Ru$_{2}$SiW [P4/mmm], (110) surface, film thickness 6.0 Å by r²SCAN => average nearest-neighbour interatomic distance 2.510 Å, slab thickness d between the centres of the outermost atoms 4.466 Å, closest atom–atom distance 2.450 Å
Mo$_{3}$S$_{5}$Se$_{5}$Ta$_{2}$ [Cm], sheet, thickness 1 layer by HISS => calculated bandgap energy 0.00 eV
Ge$_{2}$S$_{3}$Sb$_{4}$Te$_{5}$ [Cm], Br$_{S}$ (site 1 of 3), sublattice concentration 1/9 by optPBE-vdW (remark: doubtful: it includes the strain energy of another functional's geometry) => substitution energy E$_{sub}$ 0.11 eV
Al$_{4}$In$_{4}$S$_{5}$Se$_{3}$ [Pm] by LAK (remark: doubtful: it includes the strain energy of another functional's geometry) => formation energy -0.87 eV atom⁻¹
Fe$_{5}$GaP [P4/mmm] by PBEsol+DMFT => largest lasting magnetic moment of any d shell in the paramagnetic regime 2.042 μ_B, maximum instantaneous local moment of a d shell 2.434 μ_B
Ga$_{4}$PtRu$_{2}$ [I4/mmm], Ni$_{Pt}$, sublattice concentration 1/4 by PBEsol => substitution energy E$_{sub}$ 0.14 eV
tetragonal scheelite BiO$_{4}$V, Cr$_{V}$, sublattice concentration 1/4 by PBEsol (remark: doubtful: the cell isn't fully relaxed) => substitution energy E$_{sub}$ 2.39 eV
Co$_{2}$S$_{2}$Sc$_{7}$ [Imm2] by PBEsol+DMFT => largest lasting magnetic moment of any d shell in the paramagnetic regime 0.070 μ_B, maximum instantaneous local moment of a d shell 1.422 μ_B, effective mass enhancement 1.055
Ru$_{3}$Si$_{2}$Ta [P4/mmm], C$_{i}^{×}$, 24-site supercell by r²SCAN => maximum atomic displacement in the host lattice 0.182 Å
Al$_{2}$PdPtZr$_{2}$ [P$\bar{6}$m2], Va$_{Zr}^{×}$, 36-site supercell by r²SCAN => electronic DOS in a window of about ±0.4 eV centered on the Fermi energy 0.594 states/eV per atom
O$_{3}$Sr$_{2}$Zn [C2/c] by PBEsol => cell volume per atom 14.8 Å³/atom
stannite-type CdCu$_{2}$SnTe$_{4}$ by PBEsol+D3 => calculated maximum gap around the Fermi energy 0.378 eV, calculated electronic gap between occupied and empty levels 0.000 eV
Mg$_{2}$Pt$_{3}$Zr [P$\bar{3}$m1] by HSEsol => electronic DOS in a window of about ±0.4 eV centered on the Fermi energy 0.396 states/eV per atom
CN$_{2}$Zn [C2], Ge$_{C}$, sublattice concentration 1/8 by r²SCAN+D3(BJ)-ATM => calculated maximum gap around the Fermi energy 2.808 eV, calculated electronic gap between occupied and empty levels 2.808 eV [measured: undoped CN2Zn (I-42d): band gap 4.32 eV (indirect gap)]
BaCa$_{2}$P$_{2}$ [P$\bar{3}$m1], (10$\bar{1}$1) surface, film thickness 7.2 Å by r²SCAN+D3(BJ)-ATM+SOC => ionization energy 3.46 eV
CsI$_{3}$Ni [P6$_{3}$/mmc], (10$\bar{1}$0) surface, film thickness 6.8 Å by PBEsol (remark: not the ground state) => net spin moment 0.40 μB/atom
ZrNbAl4 [F-43m], neutral Nb vacancy, 24-atom cell, from the pure elements by r²SCAN-L => formation enthalpy 2.65 eV
Sr$_{4}$Zn [I4/mmm] by HSE06 => bulk modulus B$_{0}$ 15 GPa
Ga$_{2}$Ir$_{2}$La [P4/nmm] by r²SCAN+rVV10 => calculated bandgap energy 0.00 eV
Rb2CdSnCl6 [R-3], (10-10) surface, 4.4 Å film by HSE06 => surface energy γ 0.06 J/m2
Ti5C4N [R-3m], P substituting for C (site 2 of 2), 1 in 16 by PBEsol => substitution energy E$_{sub}$ 1.20 eV
MgCd2Sc6In3 [C2/m] by PET-MAD-S 1.6 (machine-learned potential) (remark: doubtful: the cell and its end members may not have kept one structure) => ΔE$_{mix}$ vs. P4/mmm MgSc$_{2}$In and P4/mmm CdSc$_{2}$In 1.016 meV/atom
Zr3Ta2C5 [C2/m], (100) surface, 9.3 Å film by PBEsol => electronic DOS in a window of about ±0.2 eV centered on the Fermi energy 0.589 states/eV per atom
Sc5Si2Te2 [Cmce], (110) surface, 12.9 Å film by HSE12 => calculated bandgap energy 0.00 eV
Al$_{3}$Ca$_{2}$Se$_{6}$ [C2/m] by AM05 (remark: doubtful: it includes the strain energy of another functional's geometry) => formation energy -1.09 eV atom⁻¹
AgAlMg$_{6}$ [I4/mmm] by HSE06 => calculated bandgap energy 0.00 eV
I$_{4}$Te [P$\bar{1}$], Va$_{I}^{×}$ (site 4 of 4), 30-atom simulation cell, I-rich chemical potentials by rVV10 => formation enthalpy 1.62 eV
Ba$_{3}$LaO$_{4}$ [C2/m], (010) surface, film thickness 3.8 Å by PBEsol => surface energy γ 0.51 J/m2
Al$_{2}$CoTa [P4/mmm] by PBEsol => min. optical phonon freq. at Γ (imag. as negative) 140.8 1/cm
As$_{3}$NbP$_{3}$Ta$_{5}$ [P3m1], C$_{P}$ (site 1 of 3), sublattice concentration 1/9 by r²SCAN => a-axis lattice constant 3.346 Å, c 20.24 Å, mean dopant-site bond length (CN = 6) 2.369 Å, change in average atomic volume -1.444 %
Ti5Ni6Al [Immm], (001) surface, 17.9 Å film by vdW-DF2 (remark: doubtful: it includes the strain energy of another functional's geometry) => surface energy γ 1.47 J/m2
AgFPbSe [P4/nmm] by PET-MAD-S 1.6 (machine-learned potential) => formation energy -1.20 eV atom⁻¹